Simulation summary

crystal & symmetry & case & method & result & measured \\
\hline
HgMg4Se5 & I-4m2 & - & r2SCAN+rVV10 & share of the equilibrium shape on {001} 41.2 % & - \\
PtNiCa2P2 & Pmc21 & - & r2SCANh & net moment 0.0 μB/atom & - \\
Au5Cu7(31-3) slab & C2/m & - & r²SCAN & surface energy 1.2 J/m2 & - \\
MoMg15Si16O48 & Cm & - & r²SCAN & density 4.10 g/cm³; cohesive energy 5.77 eV/atom & - \\
Hg8Cd3TiTe12 & P1 & - & r2SCAN+rVV10 & volume 35 Å³/atom & - \\
Ga4In2O9 & P-3c1 & - & the study of doping limits (r2SCAN, against HSE06's band edges) & n-type doping limit below the conduction-band bottom -0.87 eV; p-type doping limit above the valence-band top 1.29 eV; lower doping limit -0.87 eV & - \\
SnRh2Na & P63/mmc & spin-restricted & r²SCAN & energy of formation -0.1 eV/atom & - \\
GeSi2Se6 & Ibam & - & r2SCAN+rVV10 & density 3.92 g/cm³; energy above competing phases 26 meV/atom; cohesive energy 3.73 eV/atom & - \\
SnHgCuAgS4 & I-4 & - & r²SCAN & volume 23 Å³/atom & - \\
2H-tantalum(IV) telluride & P63/mmc & - & r2SCAN+rVV10 & barrier to sliding 2.23 meV/Å²; barrier to sliding, at the harder gap if there are two 2.23 meV/Å² & - \\
Bi2Pb2Se5(0001) slab & P-3m1 & - & r2SCAN+rVV10 & ionization energy 6.1 eV & - \\
MgTeO4 & P2/c & - & r²SCAN & density 5.43 g/cm³; energy above competing phases -54 meV/atom; cohesive energy 4.33 eV/atom & - \\
Ga2Ag2Se3S & C2 & - & the study of doping limits (r2SCAN+rVV10, against HSE06's band edges) & n-type doping limit below the conduction-band bottom 0.482 eV; p-type doping limit above the valence-band top -0.11 eV & - \\
AlVZr & I4/mmm & - & r²SCAN & energy of formation -0.3 eV/atom & - \\
Ba2GeN & P21/c & - & r2SCAN+rVV10 & bulk modulus 24 GPa & - \\
manganese(II) antimonate (MnSb2O6) & P-31m & - & r²SCAN & largest atomic moment 4.32 μB; magnetisation 0.00 T; lead of parallel spins over the best other order -7 meV per magnetic atom & saturation moment per atom 0.5444 μB (powder, in a saturating field, 2.4 K, pulsed-field magnetisation up to 25 T); MnSb2O6 (P321): ordered moment 4.6 μB (for Mn, at 2.6 K, by neutron diffraction, on a powder) \\
ZnNa2GeO4 & Pc & - & r²SCAN & volume 13 Å³/atom & volume 13.26 Å³/atom (diffraction) \\
SnHf3 & I4/mmm & B in an interstitial position (B_{i}) & r²SCAN & binding energy of one added B atom -0.01 eV; volume that one added B atom takes up 8.6 Å³; change of the cell's net moment with one B atom added 0.00 μB & - \\
Mg4Te3Se(114) slab & I-42m & - & r2SCAN+rVV10 & surface energy 0.7 J/m2 & - \\
Sn16GaBe15P32 & P-4 & - & r²SCAN & net moment 0.0 μB/atom & - \\
chalcopyrite SnBeP2 & - & vanadium on the Sn site & the study of a defect (r2SCAN, against HSE06's band edges) & defect's formation energy in mid-gap, under the growth that favours it 1.52 eV & - \\
In2Sc2N(0001) slab & R-3m & - & r²SCAN & work function 4.4 eV & - \\
Zr6N5 & C2/m & neutral N vacancy, N-rich & r²SCAN & defect formation energy 3.6 eV & - \\
VTi2C2(01-18) slab & R-3m & - & r²SCAN & surface energy 2.0 J/m2 & - \\